Computed values

Q: What does WC give for In2Ga2BSb5 (I-4m2)?
A: The volume is 29 Å³ per atom.

Task: estimate the AM05 result for SrNiGaGe2 (I4mm).
Answer: volume 19 Å³ per atom

Q: What does DFT-HSE06 give for Hf$_2$CoN (hafnium cobalt nitride) (Cmcm)?
A: The volume is 14 Å³ per atom.

Task: estimate the DFT-HSE06 result for Zn$_2$HgSeTe$_2$ (Imm2) (under uniaxial strain of -0.5% in the [010] direction).
Answer: volume 29 Å³ per atom

Q: What does DFT-PBEsol give for SrCu$_4$P$_2$ (strontium copper phosphide) (R$\bar{3}$m)?
A: The volume is 15 Å³ per atom.

Q: What does DFT-PBEsol give for Cu$_2$Zr$_2$GeSiP$_2$ (P$\bar{4}$m2)?
A: The volume is 15 Å³ per atom.

Task: estimate the HSE03 result for Heusler GaCo$_2$Fe (+0.8% isotropic strain within the (001) plane).
Answer: volume 12 Å³ per atom
Measurements on unstrained GaCo2Fe (Fm-3m) find a volume of 11.80 Å³/atom (diffraction).

Task: estimate the vdW-DF-C09 result for SrCu2O3 (Cmmm).
Answer: volume 13 Å³ per atom

Q: What does MACE-MPA-0 (machine-learned potential) give for FePdOTe (P4/nmm) (under uniaxial strain of -0.5% in the [110] direction) (remark: doubtful: this method may have relaxed the cell to another structure than the given one)?
A: The volume is 17 Å³ per atom.

Task: estimate the BEEF-vdW result for normal spinel Ga$_2$MgO$_4$.
Answer: volume 11 Å³ per atom

Task: estimate the DFT (LDA) result for Co$_2$NiGe$_2$ (cobalt nickel germanide) (R3m) (under uniaxial strain of +1.6% in the [11$\bar{2}$0] direction).
Answer: volume 11 Å³ per atom

Q: What does optB88-vdW give for GaTaO$_4$ (gallium tantalum oxide) (Cmmm) (under uniaxial strain of +3% in the [010] direction)?
A: The volume is 11 Å³ per atom.

Task: estimate the PET-MAD-S 1.6+D3(BJ) (machine-learned potential) result for HT-LiCoO2.
Answer: volume 8 Å³ per atom
Experimentally, it has a volume of 8.06 Å³/atom (diffraction).

Q: What does DFT-HSE06 give for Pb$_4$SnTe$_5$ (lead tin telluride) (Immm)?
A: The volume is 34 Å³ per atom.

Task: estimate the PET-MAD-S 1.6 (machine-learned potential) result for KNaAl2Po3Te (C2).
Answer: volume 33 Å³ per atom

Task: estimate the DFT-PBEsol result for the Ca-Sn compound Ca$_2$Sn$_3$ (Immm).
Answer: volume 29 Å³ per atom

Task: estimate the MACE-MPA-0 (machine-learned potential) result for the Au-Sn-Cu-In compound Au$_2$SnCuIn$_2$ (C2).
Answer: volume 21 Å³ per atom

Q: What does PET-OMAD-S (machine-learned potential) give for AgInTe2 (I-42d)?
A: The volume is 33 Å³ per atom.
Measurements on it find a volume of 33.02 Å³/atom (diffraction).

Q: What does PET-MAD-S 1.6 (machine-learned potential) give for LiBrF$_4$ (I$\bar{4}$)?
A: The volume is 15 Å³ per atom.

Q: What does DFT (LDA) give for cubic OsBaO$_3$?
A: The volume is 12 Å³ per atom.

Task: estimate the DFT-PBEsol result for InGeGaTe$_3$ (Fmm2).
Answer: volume 27 Å³ per atom

Q: What does r2SCAN+D3(BJ) give for HfPt3S8 (P-3m1) (-3% biaxial strain in the (0001) plane)?
A: The volume is 19 Å³ per atom.

Task: estimate the rVV10 result for WHf$_2$Se$_4$Te$_2$ (P3m1).
Answer: volume 26 Å³ per atom

Task: estimate the HISS+SOC result for AuSn2 (Pnnm).
Answer: volume 25 Å³ per atom
As measured, AuSn2 (Pbca) has a volume of 23.72 Å³/atom (diffraction).